PET-OMat-S (machine-learned potential) run on Ag5Al6 [C2/m] (remark: without LO-TO splitting) finished: top zone-centre optical mode = 307 cm^-1
GW (G₀W₀@r²SCAN) run on diindium pentatelluride(I) [Cc], tin-on-tellurium substitution (site 1 of 5), 5% Sn finished: computed maximum bandgap in the neighbourhood of the Fermi energy = 0.947 eV, computed energy of the lowest unoccupied state relative to the highest occupied state = 0.947 eV
PET-MAD-S 1.6 (machine-learned potential) run on ZnRhRuTi [P4mm] finished: Hill-averaged shear modulus G_H = 83.11 GPa, VRH-averaged elastic modulus E = 217.3 GPa, elastic constant C11 = 305.9 GPa, elastic constant C12 = 148.7 GPa, elastic constant C13 = 120.2 GPa, elastic constant C33 = 303.1 GPa
LDA run on InHBr [C2/m], (001)-oriented surface, 17.9 Å film finished: valence band maximum below the vacuum level = 5.36 eV
r²SCAN run on Rh2Sn [Pnma] finished: a-axis length = 5.547 Å, lattice constant b = 4.224 Å, c = 8.051 Å, D_calc = 11.43 g cm⁻³, mean nearest-neighbour (NN) spacing = 2.655 Å, closest atom–atom distance = 2.643 Å; vs lab value: a = 5.52, b = 4.221, c = 8.209 Å (diffraction, on the paper's own axes)
PBEsol run on In₈FeLa₂ [P4/mmm], yttrium-on-lanthanum substitution, 1 in 8 (remark: not the ground state) finished: N(E) within ~0.4 eV of E_F = 0.621 states/eV per atom, spin polarisation near the Fermi level = -31.19 %, net spin magnetization integrated over the cell = 5.202 Bohr magnetons, maximum atom-resolved spin moment = 1.605 Bohr magnetons
PBEsol+D3 run on Ag₂TeS₃ [Cc], (010)-oriented surface, 11.4 Å film (remark: doubtful: it includes the strain energy of another functional's geometry) finished: surface formation energy = 0.51 J/m^2
HSE06 run on Y2RuIr3Ga4 [P-4m2], neutral Ir-on-Ga antisite (site 1 of 3), 30-atom cell finished: N(E) within ~0.4 eV of E_F = 0.410 states/eV per atom